Simulation summary

Ga2SiSe (space group I-42d), shear strain of +3% between the [100] and [001] directions; HSE06; mean distance to the nearest neighbour: 2.419 Å; longest distance from Ga to its first shell of neighbours: 2.576 Å
Au3BiSe4 (gold bismuth selenide) (space group I-42m), using the Ag3BiSe4 cell parameters; HSE06; computed band gap: 0.00 eV
ordered In0.5Ga0.5Bi (space group I-42d); r2SCAN; formation energy: -0.05 eV/atom
Zr3Pt2NiGe3 (zirconium platinum nickel germanide) (space group P3m1); r²SCAN-L; mean electron effective mass: 1.17 m_e
sodium tellurate(VI) (space group I4/mmm); HSE06; computed smallest direct gap: 3.503 eV
TiReSe2Te2 (space group C2/m); r²SCAN+D3(BJ); formation energy: -0.56 eV/atom
PuS (space group Pm-3m); LDA; elastic Debye temperature: 262.3 K
C6H3Cl3 (space group C2/c); M06-2X; computed band gap: 7.26 eV
intermetallic IrRh2Pt12 (space group I4/m), under 5 GPa pressure; r2SCAN; volume: 14.8 Å³/atom
ZnSiPSb (space group Cc), using the ZnSiPAs cell parameters; PBEsol; transverse speed of sound in a polycrystal: 2.899 km/s; elastic Debye temperature: 356.9 K
Nb6FeAl2 (space group P-62m); r2SCAN; density of states within about 0.2 eV of the Fermi level: 0.643 states/eV per atom
TaPt2S3Se3 (space group Cm); r²SCAN+D3(BJ); lattice constant a: 12.94 Å; lattice constant b: 3.552 Å; lattice constant c: 8.377 Å; density: 8.095 g/cm³; mean distance to the nearest neighbour: 2.426 Å; β of the conventional cell: 105.5 °
ordered RhIn0.25Al0.75 (space group P4/mmm), -3% (001) biaxial strain; TASK; density of states within about 0.2 eV of the Fermi level: 0.242 states/eV per atom
Cs3RhF6 (cesium rhodium fluoride) (space group R-3); r2SCAN; computed band gap: 2.76 eV
LaLuO3 (space group Pnma); HSE06; computed band gap: 6.40 eV; vs experiment: optical gap 5.6 eV (at an unstated temperature, on a single crystal)
manganese sulphate (space group Cmcm), -3.6% equibiaxial strain in (001), other strain components zero; PBEsol+U; net magnetic moment: 0.83 μB/atom
intermetallic Fe7SnAl4 (space group P-3m1); OFR2; density of states within about 0.4 eV of the Fermi level: 0.726 states/eV per atom; spin polarisation near the Fermi level: -24.57 %; largest spin moment on one atom: 2.313 μB
CoNi5Ti (space group I4mm); LDA (remark: doubtful: it includes the strain energy of another functional's geometry); formation energy: -0.04 eV/atom
murdochite-type Mg6MnO8, uniaxial strain ε = -1% along [001]; r2SCAN; largest spin moment on one atom: 2.654 μB
intermetallic YPd2Sn2 (space group I4/mmm), using the YPd2Ge2 cell parameters; PBEsol; reflectance at 589 nm: 48.44 %; refractive index at 589 nm: 1.758; extinction coefficient at 589 nm: 2.456; refractive index at 193 nm: 1.697; extinction coefficient at 193 nm: 1.861
intermetallic Fe3Ir (space group P4/mmm); r2SCAN; bulk modulus: 218 GPa
Y8FeSb3Te4 (space group R-3m); PBEsol; formation energy: -1.09 eV/atom
graphitic zinc monoxide; sX-LDA; computed smallest direct gap: 2.972 eV; vs experiment: ZnO (P63mc): band gap 3.4 eV (298 K)
Ir2Co4PtGeSi4 (space group I4mm); MACE-MPA-0 (machine-learned potential); elastic constant C44: 43.77 GPa; Poisson's ratio (Hill average): 0.374; longitudinal speed of sound in a polycrystal: 5.085 km/s; transverse speed of sound in a polycrystal: 2.280 km/s; elastic Debye temperature: 333.1 K
AgAuGa2Se4 (silver gold gallium selenide) (space group I-4), uniaxial strain ε = +2.25% along [100]; SG4; volume: 24.2 Å³/atom
WRu3NiSi5 (tungsten ruthenium nickel silicide) (space group P4mm); r2SCAN; formation energy: -0.38 eV/atom
Ca2AlTaO6 (calcium aluminum tantalum oxide) (space group Fm-3m), using the Sr2AlTaO6 cell parameters; HSE06+BSE; binding energy of the lowest direct exciton: 0.708 eV; reflectance at 589 nm: 13.29 %; refractive index at 589 nm: 2.148
CuAgCdPbSe2Te2 (space group P1); PBEsol; formation energy: -0.17 eV/atom
NaZn2AlSe4 (sodium zinc aluminum selenide) (space group P1); PET-OMAD-S (machine-learned potential); bulk modulus: 41 GPa
pyrochlore Lu2V2O7, spin-unpolarized; r²SCAN+rVV10 (remark: doubtful: it includes the strain energy of another functional's geometry); energy relative to the ferromagnetic start: 480.4 meV per V atom
BeCdHgSe3 (beryllium cadmium mercury selenide) (space group P3m1); r2SCAN; elastic constant C13: 41.74 GPa; elastic constant C33: 116.2 GPa; elastic constant C44: 16.21 GPa; Poisson's ratio (Hill average): 0.363; longitudinal speed of sound in a polycrystal: 3.554 km/s; transverse speed of sound in a polycrystal: 1.650 km/s
ordered Sc0.6In0.2Al0.2N (space group R3m), +1.5% equibiaxial strain in (10-10), other strain components zero; r2SCAN; mean distance to the nearest neighbour: 2.220 Å; shortest distance from In to its first shell of neighbours: 2.310 Å; longest distance from In to its first shell of neighbours: 2.320 Å